SevenNet-0 (machine-learned potential) predicts that NiAs-type CrSb in P63/mmc has a volume of 20.5 Å³/atom. In the lab, CrSb (P63/mmc) shows a volume of 19.88 Å³/atom (diffraction).

PET-MAD-S 1.6 (machine-learned potential) predicts that C2Hf3N in #12 has a volume of 12.2 Å³/atom.

MACE-MPA-0 (machine-learned potential) predicts that Ge2ZrTiO8 in C222 has a volume of 12.2 Å³/atom.

GGA-PBE gives sodium lithium tantalum oxide (NaLiTa2O6) in #146 a volume of 11.7 Å³/atom.

MACE-MPA-0 (machine-learned potential) predicts that intermetallic AuCuSn2 in #44 has a volume of 21.7 Å³/atom.

PET-OMAD-S (machine-learned potential) gives CsCl-type HgLa in #221 a volume of 28.2 Å³/atom. Measurements on HgLa (Pm-3m) find a volume of 28.25 Å³/atom (diffraction).

MACE-MPA-0 (machine-learned potential) gives Hf2SnGeO8 in Immm a volume of 11.9 Å³/atom.

GGA-PBEsol predicts that xenotime-type O4PSc has a volume of 10.4 Å³/atom. As measured, it has a volume of 10.50 Å³/atom (diffraction).

PET-OMat-S (machine-learned potential) gives intermetallic Fe2CoNi in #51 (remark: doubtful: it relaxed to a cell whose proportions differ from the given one's by over 8%) a volume of 11.4 Å³/atom.

PET-OMat-S (machine-learned potential) gives scandium aluminum indium nitride (Sc4AlInN6) in #12 a volume of 11.3 Å³/atom.

GGA-PBE predicts that rocksalt LaP has a volume of 27.7 Å³/atom. Experimentally, it has a volume of 27.34 Å³/atom (diffraction).

PBE+D3 predicts that Li4Cd2SiGeO8 in C2 has a volume of 12.3 Å³/atom.

LDA predicts that AlAs2In2P in #8 has a volume of 24.8 Å³/atom.

GGA-PBE predicts that A15 SbTa3 has a volume of 18.6 Å³/atom. When it is measured, the volume is 18.24 Å³/atom (diffraction).

GGA-PBEsol gives Zn3Al2Si3N8 in Pm a volume of 10.4 Å³/atom.

PET-OMAD-S+D3(BJ) (machine-learned potential) gives Br3Cl3CsPdRb in #5 a volume of 27.3 Å³/atom.

SevenNet-0 (machine-learned potential) gives monoclinic CoGe in C2/m a volume of 13.3 Å³/atom.

GGA-PBE gives intermetallic PtAu in #123 a volume of 16.9 Å³/atom.

MACE-MPA-0 (machine-learned potential) gives Zn2SeS in P2 a volume of 20.0 Å³/atom.

MACE-MPA-0 (machine-learned potential) predicts that hafnium tin oxide (HfSnO4) in #14 has a volume of 12.7 Å³/atom.

MACE-MPA-0 (machine-learned potential) predicts that GeO2 in #194 has a volume of 21.4 Å³/atom. Measurements on GeO2 (P42/mnm) find a volume of 9.26 Å³/atom (diffraction).

PET-OMat-S (machine-learned potential) predicts that TaNbP2 in Cm has a volume of 16.0 Å³/atom.

GGA-PBEsol gives intermetallic NbMo in #10 a volume of 16.3 Å³/atom.

GGA-PBE gives scandium gallium oxide (ScGaO3) in #12 a volume of 12.1 Å³/atom.

GGA-PBE predicts that C2Ge2PbSi3 in #6 has a volume of 17.5 Å³/atom.

GGA-PBEsol gives Al2As2CsO7Rb in #44 a volume of 18.2 Å³/atom.

GGA-PBEsol gives InSc2N3 in Immm a volume of 11.6 Å³/atom.

MACE-MPA-0 (machine-learned potential) predicts that hafnium tungsten oxide (Hf3WO8) in #65 has a volume of 12.7 Å³/atom.

LDA predicts that AsBr3Ca2Sr in #123 has a volume of 29.3 Å³/atom.

GGA-PBE predicts that InGa3Al2As6 in Cm has a volume of 24.6 Å³/atom.

GGA-PBEsol predicts that TiPtSi2 in Pmn21 has a volume of 14.2 Å³/atom.

LDA gives Cd3GaGeInO8 in #8 a volume of 12.5 Å³/atom.